First-principles data

Compound  Space group  Method  Remark  Volume [Å³ per atom]  measured
monoclinic ordered LaInZnTe0.5Se2.5  Pm, #6  HSE06  -  32  -
tetragonal cesium thallium niobium telluride CsTl2NbTe4  I-42m, #121  r²SCAN  -  41  -
Li2HgSiSe4  Pmn21  PET-MAD-S 1.6 (machine-learned potential)  -  24  -
monoclinic In-Al compound InAl5  P2/m, #10  r²SCAN+D3(BJ)-ATM  -  17  -
hexagonal potassium zinc phosphide KZnP  P63/mmc, #194  LDA  -  23  volume 24.48 Å³/atom (diffraction)
monoclinic Ti6C3S2  C2/m, #12  r²SCAN  -  13  -
monoclinic ordered Mg0.2Cd0.4Hg0.4O  C2/m, #12  GGA-PBEsol  -  13  -
triclinic BiCd2SbAs2O10  P1, #1  MACE-MPA-0 (machine-learned potential)  -  15  -
Hf2Al  I4/mcm  PET-OMAD-S (machine-learned potential)  -  20  -
tetragonal ordered PbS0.25Te0.125Se0.625  I4/mmm, #139  GFN1-xTB (tight binding)  -  26  -
orthorhombic InZnNO  Pmc21, #26  r²SCAN+D4  -  14  -
tetragonal Mg-Sc-Au compound MgSc2Au2  P4/mbm, #127  r²SCAN  -  20  -
Hf4O3N2  C2/m  r²SCAN  -  12  -
YHfN2  R-3m  r²SCAN  -  13  -
WCo2Ni  I-4m2  GGA-PBEsol  -  11  -
cubic rubidium potassium phosphide RbK2P  Fm-3m, #225  HSE06  -  32  -
PdTl2F6  P-3m1  SevenNet-l3i5 (machine-learned potential)  -  17  -
trigonal CrNbTaBa3O9  P3m1, #156  r²SCAN+rVV10  -  13  -
tetragonal Ca-Y-Zn compound Ca2YZn3  P4/mmm, #123  PET-OMAD-S (machine-learned potential)  -  23  -
orthorhombic ZnCPN  Fdd2, #43  HSE06  -  19  -
YSc2InC  P4/mmm  r²SCAN+D3(BJ)  -  20  -
monoclinic NiS6F2  C2/m, #12  rVV10  not the ground state  18  -
CaMg2S3  Immm  GGA-PBEsol  -  19  -
FeCo2Pt3Ni2  P4mm  r²SCAN  -  13  -
HfSeHI  R3m  MACE-MPA-0+D3(BJ) (machine-learned potential)  -  21  -
monoclinic ordered MoSSe0.5Te0.5  Pm, #6  rVV10  -  21  -
Co2Ni3Cu  P-3m1  r²SCAN  -  11  -
monoclinic ordered Al0.75In0.25As0.25Sb0.75  Cm, #8  OFR2  -  29  -
tetragonal ZnBeGe2As4  I-42m, #121  PET-MAD-S 1.6 (machine-learned potential)  -  21  -
tetragonal gadolinium chromium silicide GdCr2Si2  I4/mmm, #139  GGA-PBEsol  -  15  -
monoclinic thallium gold iodide TlAuI6  C2/m, #12  HSE06  -  48  -
RuIrO4  Cmmm  GGA-PBEsol  -  10  -